Simulation summary

Formula; Space group; Case; Functional; Remark; Result; measured
GaAlN2; R3m; -; GLLB-SC; -; hole mass (harmonic mean over directions) 0.481 m_e; -
Ga5BAs6; P3m1; -; r2SCAN; -; formation energy -0.29 eV/atom; -
SnSi3C4; P3m1; +3% biaxial strain in the (0001) plane; GW (G0W0@PBE); -; calculated band gap 1.94 eV; -
InSbSe2Te; R3m; on the lattice of BiSbSe2Te; PBE+D3(BJ); -; "elastic constant C33 19.11 GPa; elastic constant C44 4.55 GPa; Poisson's ratio (Hill average) 0.332"; -
CrFe3; P4/mmm; -; LAK; doubtful; "density of states within about 0.2 eV of the Fermi level 0.826 states/eV per atom; mean Fermi velocity 2.392 10⁵ m/s; spin polarisation near the Fermi level 30.36 %; largest spin moment on one atom 2.794 μB"; -
MgO; -; -; LDA; -; "shear modulus (Hill average) 137.0 GPa; Young's modulus (Hill average) 326.1 GPa; elastic constant C11 333.1 GPa; elastic constant C12 96.38 GPa; elastic constant C44 151.2 GPa"; shear modulus 130 GPa (periclase, 298 K), Young's modulus 303.4 GPa (ceramic), C11 296.8 GPa (single crystal, Brillouin light scattering), C12 95.36 GPa, C44 155 GPa (periclase, single crystal, 298 K, adiabatic)
Hf6TaNbC8; C2/m; -3% biaxial strain in the (001) plane; r2SCAN; doubtful; energy relative to the unstrained cell 44.09 meV/atom; -
PtNiSi2; Pmc21; +0.8% biaxial strain in the (010) plane; PBE; doubtful: the average over energy may be far from the value at the Fermi level itself, and can even change the other way; density of states within about 0.4 eV of the Fermi level 0.288 states/eV per atom; -